Within r²SCAN+D3, B1 titanium carbide is found to have a B0 of 271 GPa. Measurements on it find a bulk modulus of 240 GPa.

Ba3Dy2P4S16 (space group No. 60) was studied in revPBE, where its heat of formation equals -1.1 eV/atom.

paraelectric SbSI (space group Pnma) was studied in r²SCAN+rVV10, where its electronic dielectric constant equals 9.09. When SbSI (phase not stated) is measured, the electronic permittivity is 10 (along c, 295 K).

Ba2ZnV2O8 (space group P21/c) was studied in DFT-PBE, where its volume equals 16 Å^3/atom. Experimentally, it has a volume of 15.12 Å³/atom (diffraction).